With PET-MAD-S 1.6 (machine-learned potential), we obtain for ordered AgAl₀.₅Ga₀.₅Se₂ (I-4) (+1.6% biaxial strain in the (001) plane) a cell volume per atom of 24.9 Å3/atom.

Calculations on Sr₂SiO₄ (I4/mmm) with rigid-ion Morse (force field) yield a cell volume per atom of 12.5 Å3/atom.

With DFT-r2SCAN, we obtain for Nb₆PdGa (P-3) a cell volume per atom of 17.2 Å3/atom.

Calculations on Rh3PtCu4 (P2/m) with MACE-MPA-0 (machine-learned potential) yield a cell volume per atom of 13.5 Å3/atom.

Calculations on Sr₃Cu₂Fe₂O₅S₂ (I4/mmm) (+2% biaxial strain in the (001) plane) with SevenNet-l3i5 (machine-learned potential) yield a cell volume per atom of 15.2 Å3/atom.

Calculations on Sc₅PdZn₄ (P4/mmm) with PET-OMAD-S (machine-learned potential) yield a cell volume per atom of 17.8 Å3/atom.

With DFT-r2SCAN, we obtain for K₂CdSiTe₄ (I-42m) (+2% biaxial strain in the (110) plane) a cell volume per atom of 34.6 Å3/atom.

Calculations on InGa₄Al₂As₇ (R3m) with DFT-PBEsol yield a cell volume per atom of 23.5 Å3/atom.

Calculations on Lu₂C (R-3m) with DFT-r2SCAN yield a cell volume per atom of 20.6 Å3/atom.

Calculations on ordered CsBa₀.₅Sr₀.₅TeF (P4mm) (at 6 GPa) with DFT-r2SCAN yield a cell volume per atom of 28.4 Å3/atom.

Experimentally, TlAlO2 (R-3m) has a volume of 14.90 Å³/atom (diffraction). Calculations on TlAlO2 (Ima2) with DFT-HSE06 yield a cell volume per atom of 15.1 Å3/atom.

With DFT-PBEsol, we obtain for Au₆Mn₅ (Immm) (at 4 GPa) a cell volume per atom of 15.6 Å3/atom.

Calculations on TiSi₃NbC₅ (P3m1) (+0.5% uniaxial strain along [0001]) with DFT-PBEsol yield a cell volume per atom of 11.6 Å3/atom.

Calculations on CrFe₅Cu₂ (I4/mmm) with DFT-r2SCAN (remark: doubtful) yield a cell volume per atom of 12.0 Å3/atom.

With rev-vdW-DF2, we obtain for W₃S₂Se₂Te₂ (P3m1) (at 1 GPa) a cell volume per atom of 21.3 Å3/atom.

With DFT-PBEsol, we obtain for TaMoCo₈Al₂ (P3m1) a cell volume per atom of 11.7 Å3/atom.